With LDA, we obtain for GaBAsSb in Immm a D(E) averaged from about 0.2 eV below to about 0.2 eV above E_F of 0.416 states/eV per atom and a Fermi velocity averaged over the Fermi surface of 9.372 10⁵ m/s.

With r²SCAN, we obtain for HfZrN2 in P-3m1 (-1.5% uniaxial strain along [11-20]) a lattice parameter a of 3.157 Å, a cell length c of 10.93 Å, a D_calc of 10.58 g/cc, an average distance from each atom to its closest neighbor of 2.255 Å, a minimum first-shell distance around N of 2.243 Å and a d_max from N to its first coordination shell of 2.306 Å.

Calculations on jadeite (AlNaSi2O6) with MACE-MPA-0 (machine-learned potential) yield a formation energy per atom of -2.90 eV per atom. Measurements on it find a formation enthalpy of -3029.9 kJ/mol (jadeite, 298 K).

With GGA-PBEsol, we obtain for GaSb3SeTe5 in Imm2 (uniaxial [010] strain of +2%) a D(E) averaged from about 0.2 eV below to about 0.2 eV above E_F of 0.472 states/eV per atom, an elastic strain energy of 4.526 meV/atom and a uniaxial stress σ (positive in tension) of 2.325 GPa.

Calculations on CoSrPO2 in P4/mmm with GGA-PBEsol yield a D_calc of 5.084 g/cc, an average distance from each atom to its closest neighbor of 2.211 Å, a lattice parameter a of 4.077 Å, a cell length c of 4.117 Å and an average distance from the P site to its 2 nearest neighbors of 2.058 Å.

Calculations on MoZrN2 in P4/mmm with GGA-PBEsol yield a formation energy per atom of -1.07 eV per atom.

Calculations on MgZnSSe in P3m1 with GGA-PBE yield an effective mass of electrons of 0.20 m_e.

Calculations on Co2OTe in P3m1 (uniaxial [11-20] strain of +1.2%) with PET-OMat-S (machine-learned potential) (remark: doubtful: it relaxed to a cell whose proportions differ from the given one's by over 8%) yield a volume per atom of 17.4 Å³/atom.

With HSE06@PBE, we obtain for Au2Na4SbAs in Amm2 (+0.75% (100) biaxial strain) a calculated E_g (direct) of 0.752 eV.

Calculations on a sheet of Sn2SiS6 with r²SCAN yield an E_vac − E_VBM of 6.92 eV.

With GGA-PBEsol, we obtain for ordered Ge0.5Si0.5C in P-4m2 a volume per atom of 11.1 Å³/atom.

Calculations on cubic perovskite strontium stannate (10 GPa) with MACE-MPA-0 (machine-learned potential) yield a volume per atom of 13.1 Å³/atom. In the lab, SrSnO3 (Pnma) at ambient pressure shows a volume of 13.07 Å³/atom (diffraction).

Calculations on ordered Zr0.5Hf0.5S2 in P-6m2 with PBE+D3(BJ) yield a formation energy per atom of -1.49 eV per atom.

Calculations on ordered PtGe0.5Si0.5 in Pmc21 (sheared by +1.12% between the [001] and [100] axes) with RPBE yield a D(E) averaged from about 0.2 eV below to about 0.2 eV above E_F of 0.231 states/eV per atom.

With GGA-PBE, we obtain for NbZrPb2O6 in P4/mmm (9 GPa) a volume per atom of 13.5 Å³/atom.

Calculations on MgGeN2 (magnesium germanium nitride) in P3m1 (sheared by +6.75% between the [1-100] and [0001] axes) with GGA-PBE (remark: without LO-TO splitting) yield a highest-frequency Γ mode without LO–TO splitting of 794 1/cm.

Calculations on c-boron phosphide with GFN1-xTB (tight binding) yield a volume per atom of 12.0 Å³/atom. Experiment gives BP (F-43m) a volume of 11.77 Å³/atom (diffraction).

Calculations on ordered Ge0.125Si0.875C in Pm (in the unit cell of SnSi7C8) with r²SCAN (remark: without LO-TO splitting) yield a highest-frequency Γ mode without LO–TO splitting of 872 1/cm.

With PET-MAD-S 1.6 (machine-learned potential), we obtain for NiZr2 in I4/mcm (1.5 GPa) a volume per atom of 18.3 Å³/atom. In experiments on NiZr2 (I4/mcm) at ambient pressure, the volume is 18.32 Å³/atom (diffraction).

With LDA, we obtain for CoNi3 in R-3m (+3% biaxial strain in the (0001) plane, other dimensions held) a D(E) averaged from about 0.2 eV below to about 0.2 eV above E_F of 1.347 states/eV per atom, a Fermi velocity averaged over the Fermi surface of 2.677 10⁵ m/s, an electron spin polarization in an energy window around E_F of -73.64 %, a highest spin moment of any atom of 1.589 μB, an elastic strain energy of 32.01 meV/atom and a mean biaxial stress (tension positive) of 15.86 GPa. In experiments on unstrained CoNi3 (Fm-3m), the ordered moment is 1.9 μB (for Co, neutron diffraction).

Calculations on Li8S3O in Pm-3m (+2.25% (001) biaxial strain) with GGA-PBEsol (remark: doubtful) yield a direction-averaged hole mass m_h (harmonic mean) of 0.763 m_e.

Calculations on Sr3Hf2TaO9 in P4/mmm with MACE-MPA-0 (machine-learned potential) (remark: without LO-TO splitting) yield a highest-frequency Γ mode without LO–TO splitting of 739 1/cm.

Calculations on Al2PSb in P-4m2 with PBEsol+D3(BJ) yield a volume per atom of 23.8 Å³/atom.

Calculations on MgZn3O4 in Cm (+2.4% biaxial strain in the (100) plane, other dimensions held) with GGA-PBEsol (remark: without LO-TO splitting) yield a highest-frequency Γ mode without LO–TO splitting of 503 1/cm.

With GGA-PBE, we obtain for Ni3Pt2Co4Fe5 in P4mm (uniaxial [001] strain of -3%) a D(E) averaged from about 0.4 eV below to about 0.4 eV above E_F of 0.974 states/eV per atom, an electron spin polarization in an energy window around E_F of -57.53 %, a highest spin moment of any atom of 2.802 μB, an elastic strain energy of 2.896 meV/atom and a uniaxial stress σ (positive in tension) of -2.522 GPa.

With GGA-PBEsol, we obtain for ordered Ni3Ga0.5Al0.5 in P4/mmm (+1% (001) biaxial strain) a lattice parameter a of 3.558 Å, a cell length c of 6.960 Å, a D_calc of 8.458 g/cc, an average distance from each atom to its closest neighbor of 2.488 Å, a minimum first-shell distance around Al of 2.487 Å and a d_max from Al to its first coordination shell of 2.516 Å.

With non-SCC DFTB (tight binding), we obtain for wurtzite silicon carbide (wurtzite starting geometry) an elastic-constant Debye temperature T_D of 1146 K. In the lab, SiC (3C, F-43m) shows a Debye temperature of 1200 K.

Calculations on ZrHfGe2O8 in P422 (-1.2% (001) biaxial strain) with GGA-PBEsol yield a relative change in the (001) interplanar spacing of 0.747 %.

Calculations on ordered LiCl0.8Br0.2 in Immm (biaxially strained by +2.4% in the (010) plane, cell otherwise fixed) with GGA-PBEsol yield an elastic strain energy of 3.979 meV/atom and a mean biaxial stress (tension positive) of 1.653 GPa.

Calculations on NbTaK2O6 in P4/mmm (uniaxial [001] strain of +1.2%) with PET-OMat-S (machine-learned potential) (remark: without LO-TO splitting) yield a highest-frequency Γ mode without LO–TO splitting of 743 1/cm.

With r2SCAN+rVV10, we obtain for CdBe3O4 in I-42m a volume per atom of 8.7 Å³/atom.

With SevenNet-l3i5 (machine-learned potential), we obtain for α-quartz beryllium fluoride in P3121 a lowest zone-center optical phonon frequency (negative if imaginary) of 88.20 1/cm.